First-principles data

At the optB86b-vdW level, Al4PN3 (P-43m, #215) (remark: without LO-TO splitting) shows a highest zone-center phonon frequency of 583 cm-1.
According to DFT (PBE), LaScTa2O8 (P2) (remark: without LO-TO splitting) has a highest zone-center phonon frequency of 785 cm-1.
At the GFN1-xTB (tight binding) level, GeSi3 (R3m) (at 1.5 GPa) (remark: without LO-TO splitting) shows a highest zone-center phonon frequency of 458 cm-1. Experiment gives Si0.75Ge0.25 (diamond-type random alloy, Fd-3m) a highest zone-centre phonon of 502 cm⁻¹ (film, 300 K, Raman scattering).
According to PET-OMAD-S (machine-learned potential), CaGaGeH (P3m1) (+2% biaxial strain in the (0001) plane) (remark: without LO-TO splitting) has a highest zone-center phonon frequency of 1192 cm-1.